Q: What does r2SCAN give for Mn3Fe2Se6 (space group P-3m1)?
A: The energetic preference for ferromagnetism over the lowest-lying alternative ordering is -223 meV per magnetic atom.

Task: estimate the r2SCAN+U result for Cs2InCrCl6 (space group Fm-3m).
Answer: decomposition energy (negative if stable) 25 meV atom⁻¹

Task: estimate the r2SCAN+rVV10 result for KCuF4 (space group Pnma).
Answer: magnetization M 0.00 μB/atom

Task: estimate the the free ion's multiplets result for ytterbium oxyselenide (space group P-3m1).
Answer: μ_eff (free f ion, 300 K) 4.5 Bohr magnetons

Q: What does r2SCAN+U, with Eu²⁺ and U = 5 eV give for Eu3BrCl5 (space group P3m1)?
A: The bottom of the unoccupied 4f states (r2SCAN+U) is 11.8 eV and the top of the occupied 4f states (r2SCAN+U) is 1.5 eV.

Task: estimate the PBE0 result for BaSnWO6 (space group P312).
Answer: calculated minimum direct energy gap 4.82 eV, volumetric mass density 6.29 g cm⁻³ and decomposition energy (negative if stable) 105 meV atom⁻¹

Task: estimate the HSEsol result for cesium silver indium bromide (space group P-3m1).
Answer: E_form -1.31 eV/atom

Q: What does r2SCAN give for Be10Al2C5N2 (space group R-3m) (no spin)?
A: The calculated minimum direct energy gap is 3.16 eV.

Q: What does PBE give for the (110) face of tetragonal cerium dicarbide (space group I4/mmm)?
A: The work function φ is 2.62 eV.
In the lab, CeC2 (I4/mmm) shows a work function of 2.49 eV.

Task: estimate the r2SCAN+rVV10 result for KFeN (space group P4/nmm).
Answer: volumetric mass density 2.68 g cm⁻³, decomposition energy (negative if stable) 107 meV atom⁻¹, cohesive energy of the solid 3.60 eV/atom and density of states at the Fermi level 0.34 per eV per atom

Q: What does r2SCAN+U give for hexagonal perovskite RbCoCl3 (space group P63/mmc)?
A: The maximum atomic magnetic moment μ_max is 2.67 Bohr magnetons, the magnetisation μ0M is 0.00 T and the energetic preference for ferromagnetism over the lowest-lying alternative ordering is -7 meV per magnetic atom.
In the lab, it shows an ordered moment of 3.19 μB (for Co, give or take 0.14, the moment's component along c, at 1.5 K, by neutron diffraction, on a powder).

Q: What does r2SCAN give for Li2NiSi3 (space group R-3m)?
A: The magnetization M is 0.00 μB/atom.